DFT results

compound & symmetry & system & functional & remark & result & experiment \\
\hline
PdNiV & P4/nmm & - & PBEsol & - & direction-averaged ρλ 12.43 10⁻¹⁶ Ω m²; product of resistivity and electron mean free path in the ab plane 11.28 10⁻¹⁶ Ω m²; ρλ figure of merit for c-axis transport 15.62 10⁻¹⁶ Ω m² & - \\
trigonal ordered InP0.25Sb0.75 & P3m1, #156 & -1.6% biaxial strain in the (0001) plane & PBEsol & - & a-axis lattice constant 4.416 Å; lattice parameter c 14.92 Å; ρ_calc 5.640 g/cm3; average nearest-neighbor distance 2.697 Å; shortest P–X distance (X in the first shell) 2.557 Å; distance from phosphorus to the furthest atom in its first coordination sphere 2.648 Å & - \\
trigonal Ga6N5P & P3m1, #156 & - & PBEsol & - & average volume per atom 13 Å³ per atom & - \\
trigonal ordered Ga0.5In0.5P & P3m1, #156 & - & r2SCAN & - & average volume per atom 23 Å³ per atom & - \\
AlV2O4 & Fd-3m & - & LAK & - & net spin moment 0.7 μ_B/atom & - \\
PbGeO2 & P4/nmm & - & rVV10 & - & average volume per atom 18 Å³ per atom & - \\
Ti2HfCN2 & I4mm & -1.2% biaxial strain in the (001) plane & PET-MAD-S 1.6 (machine-learned potential) & - & energy difference ΔE with respect to the unstrained lattice 6.207 meV/atom; direction-averaged in-plane stress σip (positive for tension) -8.082 GPa & - \\
hexagonal indium monosulfide (InS) & P63/mmc, #194 & started as wurtzite & LDA (VWN) & - & density of states at the Fermi level 0.550 states/eV per atom; mean Fermi speed 5.399 10⁵ m/s & - \\
B2 LuIr & Pm-3m & - & LDA & without LO-TO splitting & ω_max(Γ) 134 cm-1 & - \\
trigonal In4AlGaAs4Sb2 & P3m1, #156 & - & r2SCAN & - & average volume per atom 29 Å³ per atom & - \\
cubic lanthanum orthoferrite (LaFeO3) & Pm-3m, #221 & - & r2SCAN & doubtful: it includes the strain energy of another functional's geometry & heat of formation -2.7 eV per atom & LaFeO3 (Pnma): formation enthalpy = -1351 kJ/mol, or -2.801 eV/atom (compiled experimental thermochemistry) \\
trigonal AgInAu2Sn & P3m1, #156 & - & PBE+SOC & - & N(E) within ~0.2 eV of EF 0.353 states/eV per atom & - \\
monoclinic Na6BiSbO8 & P2, #3 & -4.5% biaxial strain in the (100) plane, other dimensions held & PBEsol & doubtful & directionally averaged hole effective mass (harmonic mean) 4.118 mₑ & - \\
orthorhombic FeNiB & Amm2, #38 & - & PBE & - & a-axis lattice constant 4.222 Å; lattice parameter b 7.099 Å; lattice parameter c 7.126 Å; ρ_calc 7.797 g/cm3; average nearest-neighbor distance 2.127 Å; shortest Fe–X distance (X in the first shell) 2.148 Å & - \\
SnSiO4 & P63 & - & LDA & - & directionally averaged hole effective mass (harmonic mean) 2.985 mₑ & - \\
Sr2CrN3 & P-1 & at 3 GPa & MS2 & - & calculated band gap 1.1 eV & - \\
hexagonal LaYH6O6 & P-6, #174 & +1.2% biaxial strain in the (0001) plane & r2SCAN & - & conduction-band effective mass 0.60 mₑ & - \\
cubic perovskite BZO & - & - & PBE & - & average volume per atom 15 Å³ per atom & volume = 14.73 Å³/atom (diffraction) \\
HfVO4 & R-3m & on the lattice of HfSnO4 & PBEsol & - & net spin moment 0.2 μ_B/atom & - \\
trigonal PbSiC2 & P3m1, #156 & -0.5% biaxial strain in the (10-10) plane & PBE & doubtful & static dielectric constant 15 & - \\
hexagonal AlCu & P-6m2, #187 & +2% uniaxial strain along [1-100] & LDA & - & N(E) within ~0.2 eV of EF 0.231 states/eV per atom; mean Fermi speed 8.298 10⁵ m/s; energy difference ΔE with respect to the unstrained lattice 2.038 meV/atom; σ (uniaxial, tension positive) 2.686 GPa & - \\
shandite-type Pd3Pb2S2 & - & +2% uniaxial strain along [11-20] & PET-MAD-S 1.6 (machine-learned potential) & - & energy difference ΔE with respect to the unstrained lattice 0.988 meV/atom; σ (uniaxial, tension positive) 0.776 GPa & - \\
WAg & Cmmm & - & PBEsol & - & average volume per atom 16 Å³ per atom & - \\
trigonal CdHgZnSe3 & P3m1, #156 & - & Stillinger-Weber (force field) & - & elastic stiffness c44 19.76 GPa; Voigt-Reuss-Hill Poisson ratio ν_VRH 0.310; polycrystalline P-wave velocity 3.715 km/s; transverse sound velocity vt of the polycrystalline aggregate 1.950 km/s; Debye temperature derived from elastic moduli 219.1 K & - \\
HfO2 & Pca21 & +2% uniaxial strain along [100], other dimensions held & PBEsol & - & conduction-band effective mass 1.68 mₑ & - \\
trigonal NbMo3C2N2 & P3m1, #156 & +3.6% biaxial strain in the (0001) plane, other dimensions held & PET-MAD-S 1.6 (machine-learned potential) & - & energy difference ΔE with respect to the unstrained lattice 49.10 meV/atom; direction-averaged in-plane stress σip (positive for tension) 19.79 GPa & - \\
orthorhombic Sr2IrO2S2 & Imm2, #44 & - & r2SCAN & - & net spin moment 0.1 μ_B/atom & - \\
tetragonal BaSrZr2O6 & P4/mmm, #123 & - & PBE & - & ρ_calc 5.621 g/cm3; average nearest-neighbor distance 2.267 Å; a-axis lattice constant 4.205 Å; lattice parameter c 8.410 Å; minimum Zr–neighbor distance d_min 2.073 Å & - \\
Co2Pd2Mn & R3m & - & LAK & - & net spin moment 1.7 μ_B/atom & - \\
trigonal W2Mo2S7Se & P3m1, #156 & - & HSE03 & - & calculated lowest direct bandgap 1.926 eV & - \\
trigonal AuCuSn2 & P3m1, #156 & +1% uniaxial strain along [0001] & r2SCAN+D3(BJ) & - & N(E) within ~0.4 eV of EF 0.317 states/eV per atom & - \\
NaNbS2 & P63/mmc & - & GW (G0W0 from PBEsol) & - & calculated band gap 1.0 eV & - \\